Fe5Pt2Rh (I4/mmm, no. 139)
functional: r²SCAN
net magnetic moment: 2.03 μB/atom

CoPt4Fe3 (I4/mmm)
functional: PBEsol+SOC
remark: not the ground state; doubtful: the run may have ended in a false, metastable or unconverged electronic or spin state
net magnetic moment: 1.05 μB/atom

Sn2VTe4 (P-1)
functional: r²SCAN
net magnetic moment: 0.00 μB/atom

F6In2V (C2/m, no. 12)
functional: PBEsol+U
net magnetic moment: 0.11 μB/atom

MnNi7 (Fm-3m, no. 225), at 16 GPa
functional: GGA-PBEsol
net magnetic moment: 0.93 μB/atom

Au2MnPt9 (P4/mmm, no. 123), +1.5% biaxial strain in the (100) plane
functional: r2SCAN+SOC
net magnetic moment: 0.41 μB/atom

IrNi5 (P-62m, no. 189), +0.75% biaxial strain in the (0001) plane
functional: HSE
net magnetic moment: 0.79 μB/atom

UPS (I4/mmm)
functional: PBEsol+SOC
remark: doubtful
net magnetic moment: 0.29 μB/atom
experiment: UPS (P4/nmm): saturation moment per atom 0.3467 μB (5 K, spontaneous moment from easy-axis magnetisation)